| Compound | Space group | Case | Functional | V/N [Å3/atom] | measured |
|---|---|---|---|---|---|
| potassium bismuthide | Fm-3m | at p = 2 GPa | PBE | 36.5 | K3Bi (P63/mmc) at ambient pressure: volume 45.17 Å³/atom (diffraction) |
| ScInGa<sub>2</sub>O<sub>6</sub> | P-3m1 | - | MACE-MPA-0+D3(BJ) (machine-learned potential) | 11.5 | - |
| Cu3Au-type MnPt<sub>3</sub> | - | magnetic moments reversed on every other (110) plane | PBEsol | 14.5 | MnPt3 (Pm-3m): volume 14.80 Å³/atom (diffraction) |
| rock-salt cupric oxide | - | - | LDA | 8.8 | CuO (C2/c): volume 10.13 Å³/atom (diffraction) |
| orthorhombic tridymite (SiO2) | C2221 | +1% uniaxial strain along [010] | PBE | 15.8 | unstrained SiO2 (C2221): volume 15.08 Å³/atom (diffraction) |
| ordered Ga<sub>0.75</sub>Al<sub>0.25</sub>As | P-4m2 | (001) plane strained biaxially by +2% | PBE | 24.2 | - |
| BaSnNb<sub>2</sub>O<sub>6</sub> | P4/mmm | (001) plane strained biaxially by -1% | SevenNet-0 (machine-learned potential) | 13.9 | - |
| HfGe2SiO8 | P2 | - | PBE | 9.8 | - |
| Ba<sub>4</sub>Zr<sub>3</sub>VO<sub>12</sub> | P4/mmm | - | PBE+U | 14.6 | - |
| trigonal ordered MoS₀.₅Se₀.₅Te | P3m1 | -0.75% biaxial strain in the (0001) plane | PBE+D3(BJ) | 20.7 | - |
| TiW<sub>2</sub>ZrSi<sub>4</sub> | Pmm2 | - | LDA | 15.1 | - |
| tetragonal strontium hafnate | - | - | LDA | 13.2 | - |